First-principles data

Crystal	Symmetry	System	Method	Result	measured
ordered Cd<sub>0.5</sub>Zn<sub>0.5</sub>SnO<sub>3</sub>	#146	-	MACE-MPA-0 (machine-learned potential)	elastic constant C<sub>44</sub> 17.69 GPa; ν<sub>H</sub> 0.374; polycrystalline longitudinal elastic wave velocity v<sub>l</sub> 5.125 km s⁻¹; shear sound speed (polycrystalline) 2.301 km s⁻¹; Debye characteristic temperature from elastic data 331.5 K	-
CaMg<sub>2</sub>N<sub>2</sub> (calcium magnesium nitride)	#164	-	PET-OMAD-S (machine-learned potential)	elastic constant C<sub>44</sub> 95.74 GPa; ν<sub>H</sub> 0.212; polycrystalline longitudinal elastic wave velocity v<sub>l</sub> 8.460 km s⁻¹; shear sound speed (polycrystalline) 5.115 km s⁻¹; Debye characteristic temperature from elastic data 715.1 K	-
ordered In<sub>0.5</sub>Ga<sub>0.5</sub>P<sub>0.375</sub>As<sub>0.625</sub>	#156	-	MACE-MPA-0 (machine-learned potential)	elastic constant C<sub>44</sub> 23.90 GPa; ν<sub>H</sub> 0.303; Vickers hardness predicted by an empirical model 4.065 GPa; polycrystalline longitudinal elastic wave velocity v<sub>l</sub> 4.418 km s⁻¹; shear sound speed (polycrystalline) 2.350 km s⁻¹; Debye characteristic temperature from elastic data 265.0 K	-
rock-salt titanium(III) nitride	#225	-	r2SCAN meta-GGA	elastic constant C<sub>44</sub> 178.1 GPa; ν<sub>H</sub> 0.224; polycrystalline longitudinal elastic wave velocity v<sub>l</sub> 10.22 km s⁻¹; shear sound speed (polycrystalline) 6.094 km s⁻¹; Debye characteristic temperature from elastic data 947.4 K	C44 163 GPa (cubic), Poisson's ratio 0.25, longitudinal speed of sound 9.4 km/s (Brillouin scattering), transverse speed of sound 5.72 km/s (Brillouin scattering), Debye temperature 650 K
C<sub>5</sub>Si<sub>5</sub>SnTa	#143	-	PET-OMat-S (machine-learned potential)	elastic constant C<sub>44</sub> 91.61 GPa; ν<sub>H</sub> 0.256; polycrystalline longitudinal elastic wave velocity v<sub>l</sub> 7.273 km s⁻¹; shear sound speed (polycrystalline) 4.165 km s⁻¹; Debye characteristic temperature from elastic data 595.8 K	-
C<sub>3</sub>Si<sub>2</sub>Sn<sub>3</sub>	#156	-	PET-MAD-S 1.6 (machine-learned potential)	elastic constant C<sub>44</sub> 60.62 GPa	-
CoNiPd	#156	-	SevenNet-0 (machine-learned potential)	elastic constant C<sub>44</sub> 48.86 GPa; ν<sub>H</sub> 0.367; polycrystalline longitudinal elastic wave velocity v<sub>l</sub> 5.353 km s⁻¹; shear sound speed (polycrystalline) 2.452 km s⁻¹; Debye characteristic temperature from elastic data 353.1 K	-
Hf<sub>3</sub>N<sub>7</sub>Ti<sub>4</sub>	#166	-	PET-MAD-S 1.6 (machine-learned potential)	elastic constant C<sub>44</sub> 185.0 GPa; ν<sub>H</sub> 0.253; polycrystalline longitudinal elastic wave velocity v<sub>l</sub> 6.836 km s⁻¹; shear sound speed (polycrystalline) 3.929 km s⁻¹; Debye characteristic temperature from elastic data 594.4 K	-
ordered Sn<sub>0.2</sub>Si<sub>0.8</sub>C	#156	-	PET-OMat-S (machine-learned potential)	elastic constant C<sub>44</sub> 133.8 GPa	-
Be<sub>2</sub>NbSi<sub>2</sub>Y	#164	-	MACE-MPA-0 (machine-learned potential)	elastic constant C<sub>44</sub> 135.4 GPa	-
MnTe<sub>2</sub> (manganese ditelluride)	#205	fixed RuTe<sub>2</sub> cell	DFT (PBE)	elastic constant C<sub>44</sub> 32.43 GPa; largest atomic spin magnetic moment 2.874 μ_B; ν<sub>H</sub> 0.030; polycrystalline longitudinal elastic wave velocity v<sub>l</sub> 3.252 km s⁻¹; shear sound speed (polycrystalline) 2.264 km s⁻¹; Debye characteristic temperature from elastic data 259.4 K	unstrained MnTe2 (Pa-3): ordered moment 4.28 μB (for Mn, at 4 K)
CHfOTi	#160	-	SevenNet-l3i5 (machine-learned potential)	elastic constant C<sub>44</sub> 68.96 GPa; ν<sub>H</sub> 0.307; polycrystalline longitudinal elastic wave velocity v<sub>l</sub> 5.607 km s⁻¹; shear sound speed (polycrystalline) 2.957 km s⁻¹; Debye characteristic temperature from elastic data 435.7 K	-
Ga2AsSb	P-4m2	-	PET-OMat-S (machine-learned potential)	elastic constant C<sub>44</sub> 40.64 GPa; ν<sub>H</sub> 0.240; Vickers hardness predicted by an empirical model 4.776 GPa; polycrystalline longitudinal elastic wave velocity v<sub>l</sub> 4.215 km s⁻¹; shear sound speed (polycrystalline) 2.467 km s⁻¹; Debye characteristic temperature from elastic data 272.0 K	-
InLi<sub>3</sub>	#139	-	DFT (PBEsol)	elastic constant C<sub>44</sub> 31.09 GPa	-
In2SbAs	P-4m2	-	PET-MAD-S 1.6 (machine-learned potential)	elastic constant C<sub>44</sub> 31.28 GPa; ν<sub>H</sub> 0.295; Vickers hardness predicted by an empirical model 3.529 GPa; polycrystalline longitudinal elastic wave velocity v<sub>l</sub> 3.787 km s⁻¹; shear sound speed (polycrystalline) 2.041 km s⁻¹; Debye characteristic temperature from elastic data 214.7 K	-
InAlO3	R32	-	SevenNet-l3i5+D3(BJ) (machine-learned potential)	elastic constant C<sub>44</sub> 82.63 GPa; ν<sub>H</sub> 0.307; polycrystalline longitudinal elastic wave velocity v<sub>l</sub> 7.296 km s⁻¹; shear sound speed (polycrystalline) 3.852 km s⁻¹; Debye characteristic temperature from elastic data 581.7 K	-